At the DFT-r2SCAN level, orthorhombic GaSiW (space group Cmce) shows an average volume per atom of 15.2 Å³ per atom.
According to r2SCAN+rVV10, CdBr2Cl3 (space group P-1) (no spin) has a ΔEf of -0.72 eV per atom.
At the r2SCAN+U level, the (11-20) surface of LuCuO3 (space group P63cm) shows a surface energy per unit area of 0.84 J/m^2.
According to DFT-r2SCAN, Rb2Ba2OTe2 (space group I4/mmm) has a net magnetization of 0.00 μB per atom.
According to PBEsol+DMFT at 600 K, paramagnetic, BaFeO2 (space group P3121) has a largest single-axis instantaneous local moment from dynamical mean-field theory of 3.80 Bohr magnetons, a largest PM-state long-lived site magnetic moment along one axis calculated with DMFT of 3.77 Bohr magnetons and a DMFT band gap in the paramagnetic phase of 1.5 eV.
According to DFT-r2SCAN, TiNi (space group R3m) has an average volume per atom of 13.5 Å³ per atom. In experiments on TiNi (P21/m), the volume is 13.69 Å³/atom (diffraction).
According to r2SCAN+rVV10, rhombohedral Se₃SiV (space group R-3) has a D_calc of 4.74 g cm⁻³, a decomposition energy ΔEd (compound minus competing phases) of 27 meV atom⁻¹ and an E_coh per atom of 4.29 eV per atom.
At the DFT-r2SCAN level, monoclinic LaSiSr₂ (space group C2/c) shows a D_calc of 3.56 g cm⁻³, a decomposition energy ΔEd (compound minus competing phases) of 39 meV atom⁻¹, an E_coh per atom of 3.43 eV per atom and a total DOS at the Fermi energy of 0.54 per eV per atom.
At the r2SCAN+rVV10 level, cubic CsPbSe₄V (space group P2₁3) (NM calculation) shows an average volume per atom of 33.0 Å³ per atom.
According to DFT-r2SCAN, PbI2 (space group Fm-3m) has a net magnetization of 0.00 μB per atom.
According to DFT-r2SCAN, tetragonal La₄Ni₃O₁₀ (space group I4/mmm) (remark: the magnetic order is undecided) has a net magnetization of 0.05 μB per atom.
At the DFT-r2SCAN level, monoclinic Cu₄Na₃O₈ (space group C2/m) shows an average volume per atom of 11.9 Å³ per atom.
According to DFT-r2SCAN, LuZrMnB6 (space group Pbam) has an elastic shear modulus of 226 GPa and a Young's modulus of 514 GPa.
According to r2SCAN+rVV10, monoclinic PdSb₃V₃ (space group Cm) has a net magnetization of 0.00 μB per atom.
According to DFT-r2SCAN, orthorhombic Bi₂CaO₆Si (space group P2₁2₁2₁) has a D_calc of 6.64 g cm⁻³, a decomposition energy ΔEd (compound minus competing phases) of 3 meV atom⁻¹ and an E_coh per atom of 5.12 eV per atom.
At the DFT-r2SCAN level, orthorhombic H₁₃Sr₂Th₄ (space group Pmm2) shows an elastic shear modulus of 37 GPa and a Young's modulus of 96 GPa.
According to DFT-r2SCAN, cubic HfZn₃ (space group Pm-3m) has a computed electronic band gap of 0.00 eV.
According to DFT-r2SCAN, Ca2NiSi3 (space group Fmmm) has a net magnetization of 0.00 μB per atom.
At the DFT-r2SCAN level, Zn3MoO6 (space group Pa-3) shows a computed electronic band gap of 2.29 eV.
At the DFT-r2SCAN level, β-quartz O₂Si shows a net magnetization of 0.00 μB per atom.
According to DFT-r2SCAN, monoclinic B₄Ni₃PtTa₄ (space group Pm) has a D_calc of 13.92 g cm⁻³, a decomposition energy ΔEd (compound minus competing phases) of 58 meV atom⁻¹, an E_coh per atom of 7.01 eV per atom and a total DOS at the Fermi energy of 0.09 per eV per atom.
According to DFT-r2SCAN, orthorhombic CPt₄Ta₃ (space group Cmcm) has a D_calc of 18.54 g cm⁻³, a decomposition energy ΔEd (compound minus competing phases) of 78 meV atom⁻¹, an E_coh per atom of 7.48 eV per atom and a total DOS at the Fermi energy of 0.38 per eV per atom.
At the DFT-r2SCAN level, cubic Nb₃Ni (space group Pm-3n) shows a K0 of 192 GPa.
According to r2SCAN+DMFT at 600 K, paramagnetic, tetragonal Nb₂O₃V (space group P4/mmm) (double counting: following, bands: r2scan, kelvin: 600) has a gap in the paramagnetic DMFT spectral function of 0.0 eV, a long-lived local magnetic moment (DMFT) of 1.61 Bohr magnetons and an instantaneous on-site magnetic moment m_inst (DMFT) of 2.22 Bohr magnetons.